Simulation summary

tetragonal GaCrTeO₆(110) slab (P4₂nm, tetragonal) by band alignment (HSE06, as a correction to r2SCAN+rVV10) => minimum band offset relative to GaAs (HSE06) -0.88 eV, VBO for holes coming from GaAs (HSE06, most stable face) 2.93 eV, ΔE_c relative to GaAs (HSE06, most stable surface) -0.88 eV
rhombohedral YInSe₃ (R3m, rhombohedral) by r2SCAN+rVV10 => formation enthalpy -1.41 eV atom⁻¹
orthorhombic manganese germanium nitride by r²SCAN => incompressibility 167 GPa
orthorhombic InSbSe₃ (Pnma, orthorhombic) by HSE06 => calculated bandgap 1.63 eV; vs measured: band gap = 0.92 eV (optical measurement)